DFT results

Within r²SCAN, Zn2MgSe3 (Cmc21) is found to have an effective mass of electrons of 0.16 m_0. half-Heusler PtHfGe (uniaxial strain ε = +2.4% along [001]) was studied in rSCAN, where its total energy per atom referenced to zero strain equals 4.246 meV/atom and its uniaxial tensile stress (negative in compression) equals 2.956 GPa. PdNi5Ti2 (I4/mmm) was studied in PET-OMat-S (machine-learned potential), where its arithmetic mean of the Voigt and Reuss shear moduli equals 90.71 GPa, its VRH Young's modulus equals 234.8 GPa, its max. Γ phonon freq. (computed cell) equals 282.5 cm⁻¹, its ΔE_mix vs. Pm-3m TiNi3 and Pm-3m TiPd3 equals 30.27 meV/atom, its νH equals 0.294 and its aggregate compressional wave velocity VP equals 6.098 km s⁻¹. MgGeN2 (R-3m) (uniaxial strain ε = -1% along [11-20]) was studied in GGA-PBEsol (remark: doubtful), where its orientation-averaged phonon thermal conductivity at room temperature equals 19.40 W m-1 K-1 and its κph ∥ c at room temperature equals 15.77 W m-1 K-1. Within MACE-MPA-0 (machine-learned potential), CuNiSr2Sb2 (P-6m2) (+2.4% biaxial strain in (0001), no Poisson relaxation) is found to have a lowest zone-center optical phonon frequency (negative if imaginary) of 59.62 cm⁻¹. Cd2SSe (R3m) (+3% biaxial strain in the (0001) plane) was studied in r²SCAN, where its mean atomic volume equals 28.0 Å^3/atom. Within r²SCAN, Hg4S2SeTe (P-4m2) is found to have a heat of formation of -0.21 eV per atom. Measurements on unstrained NbSiAs (P4/nmm) find a band gap of 0 eV (a metal, no gap). NbSiAs (P4/nmm) (-1% biaxial strain parallel to (110)) was studied in DFT-LDA, where its theoretical electronic band gap equals 0.00 eV.